{"compound": "NaNiAsO4", "space_group": "R-3", "system": "Mo substituting for As, 1 in 6", "method": "r2SCAN+rVV10", "net spin moment of the cell [μB]": 11, "largest spin moment on one atom [μB]": 1.679}
{"compound": "Mg5Rh6Bi", "space_group": "Cmmm, #65", "system": "(010) surface plane, 6.6 Å film", "method": "HSE06", "theoretical band gap [eV]": 0.00}
{"compound": "PdAg2", "space_group": "I4/mmm", "system": "(001) surface, 17.8 Å film", "method": "SCAN+rVV10", "density of states within about 0.2 eV of the Fermi level [states/eV per atom]": 0.344}
{"compound": "Mn2Fe3Ni5", "space_group": "P2/m, #10", "system": "neutral missing Fe atom (next to 3 Fe, 1 Mn and 8 Ni), 30-atom cell, from the pure elements", "method": "SOGGA11", "remark": "doubtful: it includes the strain energy of another functional's geometry", "formation energy [eV]": 0.31}
{"compound": "Sc6IrSb2", "space_group": "P-62m, #189", "system": "(10-10) surface plane, 6.6 Å film", "method": "HSE06", "remark": "doubtful: it includes the strain energy of another functional's geometry", "surface energy [J/m²]": 1.00}
{"compound": "Fe5Si", "space_group": "P-3m1, #164", "method": "PET-OMat-S (machine-learned potential)", "formation energy [eV per atom]": -0.20}
{"compound": "AgInSe2", "system": "(11-20)-oriented slab, about 9 Å thick (on the ordered crystal's own axes), with S for the outermost Se", "method": "LDA", "ionization potential [eV]": 5.61}
{"compound": "Zn2AlNO2", "space_group": "Cmc21", "system": "(100) surface, 14.2 Å film", "method": "r2SCAN+D3(BJ)-ATM", "theoretical smallest direct gap [eV]": 2.396}
{"compound": "FePd2O6", "system": "Pt substituting for Pd in a sheet, 1 in 8", "method": "r2SCAN+rVV10", "remark": "doubtful: the cells may be in different spin or electronic states, so their differences needn't come from the stated change", "work function [eV]": 7.11}
{"compound": "VRu2Si", "space_group": "P4/mmm", "system": "Cr substituting for V, 1 in 8", "method": "r2SCAN+rVV10", "spin polarisation near the Fermi level [%]": 68.93, "largest spin moment on one atom [μB]": 3.009}
{"compound": "Ta5RhPt4", "space_group": "P4/mmm", "system": "(101) surface, 8.3 Å film", "method": "r2SCAN", "mean distance to the nearest neighbour [Å]": 2.721, "distance between the film's outermost nuclei [Å]": 7.720, "shortest distance between two atoms [Å]": 2.624}
{"compound": "Mn3Fe", "system": "(0001)-oriented slab, about 12 Å thick ({0001} on the underlying hexagonal axes), with Sn for the outermost Fe", "method": "LDA", "work function [eV]": 4.49}
{"compound": "PtCu3", "space_group": "Pm-3m", "system": "Cd substituting for Pt, 1 in 8", "method": "r2SCAN+SOC", "remark": "doubtful", "density of states within about 0.4 eV of the Fermi level [states/eV per atom]": 0.337}
{"compound": "TiCo2Si", "system": "(110)-oriented slab, about 8 Å thick", "method": "PBEsol", "lattice constant a [Å]": 4.018, "lattice constant b [Å]": 5.683, "mean distance to the nearest neighbour [Å]": 2.374, "height between the outermost atoms [Å]": 6.206}
{"compound": "SnTe", "space_group": "Pnma, #62", "system": "free-standing 2D crystal, 1 layer", "measured": "SnTe (ferroelectric distorted rock salt, 1 unit cell thick, Fm-3m): band gap = 1.5 eV (few layers, film, 0.63 nm, (001) face, 4.7 K, scanning tunneling spectroscopy)", "method": "LDA", "theoretical smallest direct gap [eV]": 0.769}
{"compound": "LaZnAl2Si", "space_group": "I4mm, #107", "system": "neutral La-on-Al antisite, 25-atom cell", "method": "r2SCAN", "mean outward shift of the defect site's first shell of neighbours [Å]": 0.226, "largest shift of a host atom [Å]": 0.297}
{"compound": "BaPd4B", "space_group": "Pnma, #62", "system": "substitutional Pt impurity at the Pd site (11-fold site), 1 in 16", "method": "MS-B86bl", "remark": "doubtful: it includes the strain energy of another functional's geometry", "substitution energy [eV]": -0.13}
{"compound": "TaPtAl", "space_group": "F-43m, #216", "method": "PBEsol", "remark": "without LO-TO splitting", "highest zone-center phonon frequency [cm⁻¹]": 290}
{"compound": "VMo4Ge3", "space_group": "C2/c, #15", "system": "neutral missing Mo atom, 32-atom cell, from the pure elements", "method": "HSE06", "remark": "doubtful: it includes the strain energy of another functional's geometry", "formation energy [eV]": 1.41}
{"compound": "HfZr2NbN4", "space_group": "R-3m, #166", "system": "(11-20) surface plane, 4.8 Å film", "method": "r2SCAN", "theoretical band gap [eV]": 0.00}
{"compound": "CdMn2Br6", "system": "free-standing 2D crystal", "method": "HSE06", "electron affinity [eV]": 3.27}
{"compound": "TaAs2", "space_group": "C2/m", "system": "neutral Ta-on-As antisite (8-fold site), 36-atom cell, Ta-rich", "method": "r2SCAN", "formation energy [eV]": 2.49}
{"compound": "Ga4Se3S", "space_group": "Cm, #8", "method": "r2SCAN+D3(BJ)", "formation energy [eV per atom]": -0.71}
{"compound": "MgBe2N2", "space_group": "P-3m1, #164", "system": "(10-11) surface plane, 9.1 Å film", "method": "PBEsol", "electron affinity [eV]": 1.28}
{"compound": "InAl5Sb6", "space_group": "P3m1, #156", "system": "neutral missing Sb atom (site 4 of 6), 48-atom cell", "method": "r2SCAN", "mean outward shift of the defect site's first shell of neighbours [Å]": -0.250, "largest shift of a host atom [Å]": 0.833}
{"compound": "Ba3TaSn2O9", "space_group": "P2/m, #10", "system": "neutral missing O atom (site 4 of 4), 30-atom cell, from the pure elements", "method": "HSE06", "remark": "doubtful: it includes the strain energy of another functional's geometry", "formation energy [eV]": 2.53}
{"compound": "Mg4Au3As", "space_group": "R-3m, #166", "system": "(10-10) surface plane, 4.0 Å film", "method": "PBEsol", "density of states within about 0.2 eV of the Fermi level [states/eV per atom]": 0.294}
{"compound": "InAl4As2Sb3", "space_group": "Cm, #8", "method": "PBEsol", "remark": "doubtful", "mean electron effective mass [electron masses]": 0.25}
{"compound": "Zr2Ti3Ni2", "space_group": "C2/m, #12", "method": "r2SCAN+rVV10", "density of states within about 0.2 eV of the Fermi level [states/eV per atom]": 0.970}
{"compound": "TaWS2Se2", "space_group": "R3m", "method": "HSE06+D3(BJ)", "formation energy [eV per atom]": -0.94}
{"compound": "MgLaSi2", "space_group": "I4_1/amd, #141", "system": "(110) surface plane, 4.5 Å film", "method": "r2SCAN", "density of states within about 0.2 eV of the Fermi level [states/eV per atom]": 0.442}
{"compound": "CaRh2Ge2", "space_group": "I4/mmm", "system": "Hf substituting for Ca, 1 in 5", "method": "PBEsol", "substitution energy [eV]": 1.34}